First-principles data

RhPtIrAl₃ intermetallic in P4mm by DFT-LDA => computed band gap 0.00 eV
SiC in Cmmm, under biaxial strain of +1.6% in the (001) plane by MS2 => computed band gap 0.00 eV; vs experiment: unstrained SiC (hexagonal, c = 1.5117 nm, P63mc): band gap 2.86 eV (300 K)
GaAl4P4Sb in R3m by r²SCAN => computed band gap 0.36 eV
KBO2 in I-42d by DD-r²SCANH => computed band gap 10.39 eV
ScAlN2 in P4/mmm, at 2 GPa by DD-PBE0 => computed band gap 1.36 eV
Nb₅Pd intermetallic in Cmmm, +2% equibiaxial strain in (010), other strain components zero by r²SCAN => computed band gap 0.00 eV
magnesium indium niobium oxide (Mg₄InNbO₈) in F-43m by TPSSh => computed band gap 4.15 eV
Hf4AgSnN2 in P-6m2 by HSE => computed band gap 0.00 eV
ordered AlP₀.₅As₀.₅ in P3m1, uniaxial strain ε = +3% along [0001] by DFT-LDA => computed band gap 1.41 eV
TiSiO₄ in Cmmm by HSE => computed band gap 2.66 eV
barium titanium tin oxide (Ba₃Ti₂SnO₉) in P-3m1 by GGA-PBEsol => computed band gap 2.57 eV
Cu₂InAlOSe₃ in P1 by r²SCAN+D3(BJ) => computed band gap 0.19 eV
potassium thorium copper sulfide (K₂ThCu₂S₄) in C2/m, +1.5% equibiaxial strain in (100), other strain components zero by CAM-B3LYP+SOC => computed band gap 4.94 eV; vs experiment: unstrained K2ThCu2S4 (C2/m): optical gap 2.17 eV (at an unstated temperature, by optical spectroscopy)
MgAgAs-type LuNiSb, pressurized to 4 GPa by HSE => computed band gap 0.37 eV
CaCdAg₄ intermetallic in F-43m by DFT-LDA => computed band gap 0.00 eV
Al3PAsSb in C222, -2% uniaxial strain along [010] by r²SCAN+rVV10 => computed band gap 1.23 eV
MgI2 in R-3m by optPBE-vdW => computed band gap 3.31 eV
Hf₂ZrSe₄S₂ in Cm by evGW0@PBEsol => computed band gap 1.46 eV
15R-ZnS, uniaxial strain ε = +1.2% along [11-20] by r²SCAN => computed band gap 2.72 eV; vs experiment: unstrained ZnS (phase not stated): band gap 3.7 eV (0 K)
CsKNaAu3Bi2 in R3m by GGA-PBEsol => computed band gap 0.31 eV
barium selenide (BaSe₂) in I4/mcm by PBEsol0 => computed band gap 2.31 eV
magnesium cadmium zinc sulfide (MgCd₂Zn₂S₅) in Imm2, +1% equibiaxial strain in (001), other strain components zero by TM => computed band gap 1.74 eV
Y2PtSi in Amm2 by HISS => computed band gap 0.00 eV
BeCd₃SeTe₃ in Pmm2 by MS-PBEl => computed band gap 1.06 eV
TiRh₅ intermetallic in Cmmm, pressurized to 5 GPa by HSE => computed band gap 0.00 eV
Zr₃TiAg₄In₄ intermetallic in P-43m by GW (G0W0 from r²SCAN) (remark: doubtful: the gap is so narrow that the bands may be crossed or inverted) => computed band gap 0.09 eV
1T-VSe2 in P-3m1, +2% uniaxial strain along [0001], other dimensions held by HSE12s => computed band gap 0.00 eV
PbZn₄Se₃Te₂ in R3m by HSE => computed band gap 0.33 eV
Tl2Ga2SSe3 in R3m by r²SCAN+D3(BJ) => computed band gap 0.38 eV
antiperovskite Sr₃PbO in Pm-3m, +2% equibiaxial strain in (110), other strain components zero by AM05 => computed band gap 0.00 eV
ordered Cd₀.₂₅Hg₀.₇₅Te in Pmm2 by r²SCAN => computed band gap 0.00 eV
Sc₄Se₃STe₂ in C2 by r²SCAN+SOC => computed band gap 0.88 eV